At the DFT (PBEsol) level, Cs3CuO in P63/mmc (+1% uniaxial strain along [1-100]) shows a volume of 36.7 Å³ per atom.
According to DFT-LDA, Cu2NiSn in Fm-3m, No. 225 has a volume of 12.9 Å³ per atom. Experimentally, it has a volume of 13.26 Å³/atom (diffraction).
According to CHGNet 0.3.0 (machine-learned potential), B2 CoFe has a volume of 11.4 Å³ per atom. In the lab, it shows a volume of 11.66 Å³/atom (diffraction).
According to PET-OMAD-S (machine-learned potential), Ni3S2 in R32 (-0.8% uniaxial strain along [11-20]) has a volume of 12.8 Å³ per atom. When unstrained Ni3S2 (R32) is measured, the volume is 13.60 Å³/atom (diffraction).
At the DFT (PBEsol) level, ordered W0.5Mo0.5O3 in I4/mmm, No. 139 (+1.5% biaxial strain parallel to (100)) shows a volume of 14.0 Å³ per atom.
According to revPBE, Pt3NiGe2Si2 in Pm, No. 6 (uniaxial strain ε = +1.2% along [001]) has a volume of 15.8 Å³ per atom.
At the SevenNet-l3i5 (machine-learned potential) level, LaAgO3 in Pm-3m, No. 221 (under 10 GPa pressure) shows a volume of 13.1 Å³ per atom.
At the PET-MAD-S 1.6 (machine-learned potential) level, ordered Sn0.5Ge0.25Si0.25 in R3m, No. 160 shows a volume of 28.2 Å³ per atom.
At the vdW-DF-C09 level, ordered In0.5Ga0.5Te in I222, No. 23 (-3% biaxial strain parallel to (001)) shows a volume of 28.6 Å³ per atom.
According to r2SCAN meta-GGA, hexagonal-diamond Ge in P6_3/mmc, No. 194 has a volume of 22.8 Å³ per atom. In the lab, Ge (Fd-3m) shows a volume of 22.63 Å³/atom (298 K, diffraction).
According to rigid-ion Morse (force field), TiSi2O6 in C222, No. 21 (ordered, space group C222, 33% unlike pairs) has a volume of 15.4 Å³ per atom.
At the rev-vdW-DF2 level, 1T-PtS2 shows a volume of 18.1 Å³ per atom. Measurements on it find a volume of 18.26 Å³/atom (diffraction).
According to rSCAN, YScTa2O8 in P2 has a volume of 12.2 Å³ per atom.
According to DFT (PBE), rocksalt NiO (-0.8% biaxial strain parallel to (110)) (remark: not the ground state) has a volume of 9.3 Å³ per atom. Experiment gives unstrained NiO (Fm-3m) a volume of 9.11 Å³/atom (diffraction).
According to PET-OMat-S (machine-learned potential), YGaAl4N6 in Cm, No. 8 (+0.5% biaxial strain parallel to (001)) has a volume of 12.0 Å³ per atom.
According to DFT (PBEsol), Ag5CdSn2 in Pmm2, No. 25 (uniaxial strain ε = +2% along [100]) has a volume of 18.8 Å³ per atom.
At the PET-OMat-S+D3(BJ) (machine-learned potential) level, GeC in P6_3/mmc, No. 194 shows a volume of 18.3 Å³ per atom.
According to DFT (PBE), SnHfSi2O8 in Pmmm, No. 47 has a volume of 10.5 Å³ per atom.
At the DFT (PBE) level, Be3ZnO3Se in Pm, No. 6 shows a volume of 11.2 Å³ per atom.
According to DFT (PBEsol), Th3Si2 in P4/mbm, No. 127 (-1% biaxial strain parallel to (100)) has a volume of 24.4 Å³ per atom. In the lab, unstrained Th3Si2 (P4/mbm) shows a volume of 25.50 Å³/atom (diffraction).
According to r2SCAN meta-GGA, Ag3AsSe3 in R3c, No. 161 has a volume of 23.9 Å³ per atom. In the lab, it shows a volume of 23.06 Å³/atom (diffraction).
According to PBE+D3(BJ), ZnSe in P4/nmm, No. 129 (+3% biaxial strain parallel to (001)) has a volume of 21.7 Å³ per atom. As measured, unstrained ZnSe (F-43m) has a volume of 22.55 Å³/atom (diffraction).
According to DFT (PBE), AgCuIn2Se2S2 in P-4 (+0.8% biaxial strain in the (100) plane) has a volume of 25.3 Å³ per atom.
At the vdW-DF-cx level, Ga2SeTe2 in R-3m, No. 166 shows a volume of 25.6 Å³ per atom.